Compound & Symmetry & System & Method & Remark & Maximum zone-center phonon frequency (no LO-TO splitting) [cm⁻¹] & experiment \\
\hline
ZnAg₂Sc & Fm3̄m & - & HISS & without LO-TO splitting & 223 & - \\
PbCdSTe & Pmm2 & - & r2SCAN & without LO-TO splitting & 244 & - \\
ZnHgBe₂S₄ & Cm & - & SevenNet-l3i5 (machine-learned potential) & without LO-TO splitting & 553 & - \\
Pb₂NaKBr₆ & R3 & +2.4% uniaxial strain along [1-100] & PBEsol & without LO-TO splitting & 145 & - \\
PdSe₂Br₂Cl₄ & P1̄ & at 2 GPa & rVV10 & without LO-TO splitting & 360 & - \\
Sn₂Rh & Fm3̄m & - & HSE06 & without LO-TO splitting & 165 & - \\
Sc₂BiLaO₆ & R3 & - & r2SCAN+D3(BJ)-ATM & without LO-TO splitting & 686 & - \\
Sc₂N & P6₃mc & +3.6% biaxial strain in the (11-20) plane & PBEsol & without LO-TO splitting & 466 & - \\
CaTiPt2Ga & I-4m2 & - & HSE06 & without LO-TO splitting & 255 & - \\
Ca₂N₂F & C2/c & -2% biaxial strain in the (001) plane & PET-OMat-S (machine-learned potential) & without LO-TO splitting & 1228 & - \\
Ge₆S₅Se & P3̄m1 & - & r2SCAN & without LO-TO splitting & 254 & - \\
HgLi₂Se & Fm3̄m & - & PET-MAD-S 1.6 (machine-learned potential) & without LO-TO splitting & 195 & - \\
TaNO & C2/m & -4.5% uniaxial strain along [001], other dimensions held & PBEsol & without LO-TO splitting & 1001 & unstrained TaNO (P21/c): highest zone-centre phonon = 835 cm⁻¹ (powder, Raman at ambient conditions) \\
Pd₂SrP₄ & I4/mmm & - & r2SCAN & without LO-TO splitting & 511 & - \\
Ca2Ta2O7 & Fd-3m & - & r2SCAN & without LO-TO splitting & 911 & - \\
AgBS₂ & P2₁ & - & PET-OMAD-S (machine-learned potential) & without LO-TO splitting & 893 & - \\
Al₃CoNb₃Si₂ & P6̄2m & - & MACE-MPA-0 (machine-learned potential) & without LO-TO splitting & 389 & - \\
ZrZnN₂ & I4̄2d & - & PBEsol & without LO-TO splitting & 718 & - \\
AlRh₂Mg & P4/mmm & - & HISS & without LO-TO splitting & 378 & - \\
ordered Ba₀.₅Sr₀.₂₅Ca₀.₂₅ & P4mm & - & optB88-vdW & without LO-TO splitting & 124 & - \\
ScOBr & Imma & - & r2SCAN+D3(BJ) & without LO-TO splitting & 582 & - \\
B₂PBi & R3m & - & PBEsol & without LO-TO splitting & 758 & - \\
Al₃InAs₂Sb₂ & R3m & at 3 GPa & r2SCAN & without LO-TO splitting & 385 & - \\
Ba3BeN2O & P4/mmm & - & r2SCAN & without LO-TO splitting & 1197 & - \\